Simulation summary

When tetragonal intermetallic V5Ru3 in No. 123 ((001) in-plane biaxial strain of +1.5%) is calculated with r2SCAN, the volume is 13.5 Å³ per atom.
We ran HSE06 on monoclinic HfSiGe2O8 in No. 12 (ordered, space group C2/m, 33% unlike pairs) and found that its energy of formation is -2.38 eV per atom.
We ran PET-MAD-S 1.6 (machine-learned potential) on monoclinic cesium zinc aluminum phosphide (CsZnAlP2) in No. 12 (remark: doubtful: the cell is unstable against strain in DFT) and found that its shear modulus (Hill average) is 14.61 GPa, its Young's modulus (Hill average) is 38.30 GPa, its Poisson's ratio (Hill average) is 0.311, its longitudinal speed of sound in a polycrystal is 3.788 km/s, its transverse speed of sound in a polycrystal is 1.985 km/s and its elastic Debye temperature is 223.9 K.
We ran HSE06+D3 on orthorhombic mercury chloride (HgCl2) in No. 62 ((100) in-plane biaxial strain of +3%) and found that its computed smallest direct gap is 4.461 eV, its energy relative to the unstrained cell is 2.360 meV/atom and its mean in-plane stress, positive in tension is 0.439 GPa. Experiment gives unstrained HgCl2 (Pnma) an optical gap of 4.45 eV (300 K, optical absorption edge).
When monoclinic Pb2Sn2SeTe3 in No. 12 is calculated with SCAN (remark: doubtful: it includes the strain energy of another functional's geometry), the energy of formation is -0.34 eV per atom.
When rhombohedral lithium sodium lead chloride (LiNaPb2Cl6) in No. 146 is calculated with PBEsol, the mean electron mass is 1.33 electron masses.
We ran PBEsol on Hf2FeSi in Pmmn and found that its density of states within about 0.2 eV of the Fermi level is 0.795 states/eV per atom, its spin polarisation near the Fermi level is -2.88 %, its largest spin moment on one atom is 0.226 μB and its energy relative to the Cmcm structure is 12.57 meV/atom.
When monoclinic intermetallic ScAu6Zn in No. 12 (P4/mmm ordered phase) is calculated with HSE06, the computed band gap is 0.00 eV.